Calculated properties

hexagonal Y3CuAl3Si2 (yttrium copper aluminum silicide) (#189) | HSE06 hybrid DFT | computed electronic band gap 0.00 eV
tetragonal CaIrPtSi2 (calcium iridium platinum silicide) (#129), (100)-oriented surface, 8.2 Å slab | MVS | computed electronic band gap 0.00 eV
monoclinic Pd6Au2Ag intermetallic (#12) | r2SCAN meta-GGA | computed electronic band gap 0.00 eV
monoclinic InSbSe (#6), 2D sheet, 4 ML | HSE06+D3 | computed electronic band gap 0.62 eV
monoclinic In2Ga2S3Se3 (#5), (100)-oriented surface, 14.3 Å slab | r2SCAN meta-GGA | computed electronic band gap 0.77 eV
GeI2 (R-3m), sheet, 3 layers | r2SCAN+rVV10 | computed electronic band gap 2.27 eV; vs experimental value: bulk GeI2 (P-3m1): band gap = 2.59 eV (optical measurement)
tetragonal Zr2Sn intermetallic (#129), (100)-oriented surface, 10.2 Å slab | HSE06 hybrid DFT | computed electronic band gap 0.00 eV
tetragonal CaPdCuGa2 intermetallic (#119), (100)-oriented surface, 6.4 Å slab | HISS | computed electronic band gap 0.00 eV
hexagonal strontium telluride (#194), (10-10)-oriented surface, 11.9 Å slab | DFT-LDA | computed electronic band gap 1.75 eV; vs experimental value: bulk SrTe (Fm-3m): smallest direct gap = 3.6 eV (optical spectroscopy)
L12 TaRh3, (111)-oriented surface, 4.4 Å slab | r2SCAN+D3(BJ) | computed electronic band gap 0.00 eV
orthorhombic Sc2CuSe (scandium copper selenide) (#63), (001)-oriented surface, 11.6 Å slab | HISS | computed electronic band gap 0.00 eV
TaRh intermetallic, (001)-oriented film, approximately 11 Å in thickness, {0001}-oriented in the parent hexagonal frame, copper in place of the outermost rhodium | HSE06 hybrid DFT | computed electronic band gap 0.00 eV